{"formula": "Ag2ZnSnS4", "sg": "I-42m", "xc": "r²SCAN0", "calculated widest DOS gap near the Fermi level EF [eV]": 2.397, "calculated HOMO-LUMO gap [eV]": 2.397}
{"formula": "ordered Ga0.5Al0.5As0.25Sb0.75", "sg": "Cm", "case": "substitutional phosphorus impurity at the antimony site (P_Sb) (site 4 of 6), 1 out of 18", "xc": "HSE", "calculated widest DOS gap near the Fermi level EF [eV]": 0.405, "calculated HOMO-LUMO gap [eV]": 0.405}
{"formula": "InGa6P7", "sg": "Imm2", "case": "neutral Ga vacancy (site 3 of 3), 28-atom cell", "xc": "GGA-PBEsol", "calculated widest DOS gap near the Fermi level EF [eV]": 0.904, "calculated HOMO-LUMO gap [eV]": 0.000}
{"formula": "wurtz-stannite Cu2CdSiS4", "case": "substitutional gallium impurity at the silicon site (Ga_Si), 1 out of 4", "xc": "r²SCAN+D3(BJ)", "calculated widest DOS gap near the Fermi level EF [eV]": 1.563, "calculated HOMO-LUMO gap [eV]": 0.000, "experiment": "undoped Cu2CdSiS4 (Pmn21): optical gap = 2.52 eV (at an unstated temperature, by diffuse reflectance spectroscopy)"}